First-principles data

tetragonal CuCo<sub>3</sub>PtNi<sub>3</sub> (P-4m2); TPSS; electronic density of states near the Fermi level (within about 0.2 eV) 1.046 states/eV per atom; spin polarization ratio near the Fermi energy -67.98 %; maximum local spin moment 1.800 Bohr magnetons
WSiC2 (Cm); DFT-r2SCAN; shortest C–neighbor distance in the first coordination shell 1.826 Å; longest C–X distance (X = first-shell neighbor) 2.170 Å
hexagonal In<sub>2</sub>GaAlO<sub>6</sub> (P-6m2); DFT (LDA); volume 11 Å3/atom
tetragonal PbAlS<sub>2</sub>F (P4/mmm), +6.75% shear strain between [001] and [100]; DFT (LDA); strain energy per atom 13.24 meV atom⁻¹; shear component of the stress tensor 3.768 GPa
Mg3Cd4HgSe8 (Pm); revPBE+D3; orientationally averaged effective hole mass (harmonic average) 0.334 mₑ
WSSe (R3m); PBE+D3(BJ); volume 19 Å3/atom
antiperovskite Li3OF (Pm-3m); DFT (LDA); E<sub>form</sub> -2.3 eV per atom
AlYO3 (P3m1); vdW-DF-cx; calculated smallest direct gap 3.043 eV
Zn8S7Se (P3m1); DFT-PBE (remark: doubtful: it includes the strain energy of another functional's geometry); E<sub>form</sub> -0.8 eV per atom
1T-HfS2 (P-3m1); PBEsol0; calculated VBM–CBM gap 2.3 eV; vs experiment: band gap = 2.06 eV (20 K, transmittance and thermoreflectance)
cubic Ge<sub>5</sub>C<sub>3</sub> (P-43m), on the lattice of Si5C3; DFT-PBEsol; B<sub>0</sub> 247 GPa
wurtzite gallium phosphide (P6<sub>3</sub>mc); DFT-PBE (remark: without LO-TO splitting); highest Γ-point phonon frequency 354 cm-1; vs experiment: GaP (F-43m): highest zone-centre phonon = 364.8 cm⁻¹ (far-infrared ellipsometry)
hexagonal PrFe<sub>3</sub>Ge<sub>2</sub> (P6/mmm); DFT-PBE; E<sub>form</sub> -0.3 eV per atom
t-hafnium oxide; PET-OMat-S (machine-learned potential); volume 11 Å3/atom; vs experiment: HfO2 (P21/c): volume = 11.53 Å³/atom (diffraction)
HfSi5C6 (P3m1); DFT-r2SCAN (remark: doubtful: it includes the strain energy of another functional's geometry); E<sub>form</sub> -0.3 eV per atom
Lu2GaAlS5O (Cm), on the lattice of In2GaAlS5O; DFT-PBEsol (remark: doubtful); effective mass of electrons 0.38 mₑ